Our DFT code (PBEsol) predicts that Si: silicon with 2 C and 1 Ni added, and 1 Si removed, structure 85ffaa has an energy from the start of -2.28 eV.

DFT (r2SCAN) predicts that BaCeN2 (R-3m) has a mean surface energy of the equilibrium shape of 0.44 J/m², a share of the equilibrium shape on its main form of face of 99 %, a flatness of the equilibrium shape of 1, an elongation of the equilibrium shape of 1.04, a sphericity of the equilibrium shape of 0.81 and a formation energy of a 5 nm particle of -1.166 eV per atom.

VASP (PBEsol) predicts that indium-doped Si–5% Ge alloy grown at 700 °C with a dopant concentration of 10^15.4 cm⁻³ has a log10 of the holes per cm³ of 16.31, an acceptor level of 0.0710 eV and a supersaturation of -0.0124 eV.

DFT (r2SCAN) predicts that Pd2B (Pnnm, no. 58) has a volume of 12.7 Å³/atom. In experiments on it, the volume is 12.47 Å³/atom (diffraction).

DFT-PBEsol gives Sn2Cu8S9 (P1, no. 1) a formation energy of -0.31 eV/atom.

r2SCAN+rVV10 gives HgPbCl6 (C2, no. 5) a net magnetic moment of 0.00 μB/atom.

DFT (r2SCAN) gives HfThN2 (R-3m, no. 166) a calculated band gap of 0.00 eV.

r2SCAN+rVV10 gives the (001) surface of Hf2Bi (I4/mmm) a surface energy of 1.02 J/m2.